First-principles data

compound; space group; case; theory; remark; result; measured
hexagonal CsTbS2; P63/mmc; -; r²SCAN; -; "density 5.04 g/cm^3; E_hull (compound itself excluded from the hull) -145 meV/atom"; -
tetragonal TiMnGa2; P4/mmm; -; r²SCAN; -; formation enthalpy -0.40 eV per atom; -
Na4ZnP2; R-3m; -; r2SCAN's bands fitted to HSE06's (with spin-orbit coupling); -; Eg used (HSE06+SOC) 1.60 eV; -
sphalerite ZnTe(331) surface; -; -; r²SCAN; may be polar; surface energy per unit area 0.47 J/m²; ZnTe (F-43m): surface energy 0.56 J/m² ((110) face, fracture energy, fracture experiments)
tetragonal Sr2MgWO6; I4/m; -; HSE; -; magnetic moment 0.00 μB/atom; -
rhombohedral Li6TeO6; R-3; -; r²SCAN; -; "lattice thermal conductivity along the a axis at 300 K from the Boltzmann transport equation with r2SCAN 4.24 W m⁻¹ K⁻¹; lattice contribution to the thermal conductivity along b at 300 K (Boltzmann transport, r2SCAN meta-GGA) 4.24 W m⁻¹ K⁻¹; lattice contribution to the c-axis thermal conductivity at 300 K from Boltzmann transport theory at the r2SCAN level 3.54 W m⁻¹ K⁻¹; thermal-conductivity-weighted median phonon mean free path at 300 K from r2SCAN BTE calculations 18.2 nm; average LTC at 300 K excluding isotope scattering, from r2SCAN Boltzmann transport calculations 4.03 W m⁻¹ K⁻¹; 4-phonon to total scattering rate ratio for heat-carrying modes (phonon BTE, r2SCAN, 300 K) 21.8 %"; -
tetragonal BaZnSbF; P4/nmm; -; r2SCAN+rVV10; -; average volume per atom 23.7 Å³ per atom; volume 24.08 Å³/atom (293 K, diffraction)
double perovskite Ba2CoReO6; -; -; r2SCAN+U; -; "maximum local moment m_max 2.60 μB; magnetization 0.18 T; energetic preference for ferromagnetism over the lowest-lying alternative ordering 31 meV per magnetic atom"; -
orthorhombic TlIBr; Pnna; wavelength: 355, thickness: 2000, diameter: 50, bias: 3, gap: HSE06, bands: semilocal; HSE06, with r2SCAN's spin-orbit correction; -; theoretical photodiode band gap 1.82 eV; -
Cd3TeO6; R-3; -; Boltzmann equation in r2SCAN; -; "Wigner coherence term as a fraction of the total lattice thermal conductivity at 300 K (r2SCAN, Boltzmann transport) 8.18 %; r2SCAN Boltzmann-transport lattice thermal conductivity anisotropy (highest/lowest direction) at 300 K 1.14; smallest principal value of the lattice thermal conductivity tensor at 300 K from the Boltzmann transport equation with r²SCAN 4.15 W m⁻¹ K⁻¹; average relative linewidth ⟨Γ/ω⟩ at 300 K from the r2SCAN phonon Boltzmann equation 3.57 %; lattice thermal conductivity (κxx + κyy + κzz)/3 at 300 K in r2SCAN 4.53 W m⁻¹ K⁻¹"; -
orthorhombic SrZnF4(021) surface; Cmc21; -; r2SCAN+rVV10; -; surface energy per unit area 0.72 J/m²; -
Ni2SiO4; Fd-3m; -; Boltzmann equation in r2SCAN+U; without scattering by spins; "ratio of maximum to minimum directional lattice thermal conductivity at 300 K from the Boltzmann transport equation with r2SCAN+U 1.00; smallest principal value of the lattice thermal conductivity tensor at 300 K from the Boltzmann transport equation with r²SCAN+U 28.45 W m⁻¹ K⁻¹; κl,avg (300 K, phonon BTE, r2SCAN+U) 28.45 W m⁻¹ K⁻¹; average κ_lat (r2SCAN+U, 300 K, grain size 20 nm) 7.06 W m⁻¹ K⁻¹"; -
orthorhombic HfZr2Ir3; Immm; -; r²SCAN; -; average volume per atom 18.1 Å³ per atom; -
tetragonal LaRuSi3; I4mm; -; anisotropic Eliashberg theory in PBEsol; -; superconducting critical temperature Tc (anisotropic Migdal–Eliashberg) 0.5 K; -
orthorhombic NbCuSi; Pnma; -; r²SCAN; -; average volume per atom 13.9 Å³ per atom; -
monoclinic BiMoSbO6; C2; wavelength: 248; HSE06 with independent particles; -; "HSE06 absorption coefficient at 248 nm 20.85 per μm; electronic dielectric constant ε∞ (HSE06, IPA) 4.80; Abbe number from the HSE06 band structure 21.9"; -
B2 TiCo; -; -; r2SCAN, from the optical spectrum; -; Drude plasma frequency 4.73 eV; -
orthorhombic KTaWO6; Ima2; -; r2SCAN+rVV10; -; "density 5.94 g/cm^3; E_hull (compound itself excluded from the hull) 8 meV/atom; cohesive energy 6.57 eV per atom"; -
CaMg4Ir; Pmma; wavelength: 633, thickness: 10; GGA-PBEsol; -; "volume-normalized absorption cross-section of a small spherical particle in water, averaged over λ = 400–700 nm 24.8 μm² per μm³; volume-normalized absorption cross-section of a small spherical particle in water, averaged over λ = 700–1350 nm 4.7 μm² per μm³; mean imaginary relative permittivity ε″ due to interband transitions in the 800–2500 nm range 43.7"; -
orthorhombic SrPbTi2O6; Amm2; -; r2SCAN with the gap of HSE06, with independent particles; -; "633 nm k value of the film 0.00; 633 nm refractive index (RI) of the film 2.39"; -
rhombohedral Ba4O3; R-3m; -; r2SCAN+rVV10; -; "density 5.50 g/cm^3; E_hull (compound itself excluded from the hull) 44 meV/atom; cohesive energy 4.88 eV per atom; total density of states (TDOS) at EF 0.40 per eV per atom"; -
triclinic Pb5Ti5O14; P1; -; r2SCAN+U; -; bulk modulus 59 GPa; -
tetragonal La2Pd4Si3P; P4mm; -; r²SCAN; -; average volume per atom 18.1 Å³ per atom; -
monoclinic NiRh2Se4; C2/m; -; r2SCAN+rVV10; -; average volume per atom 18.0 Å³ per atom; volume 17.75 Å³/atom (diffraction)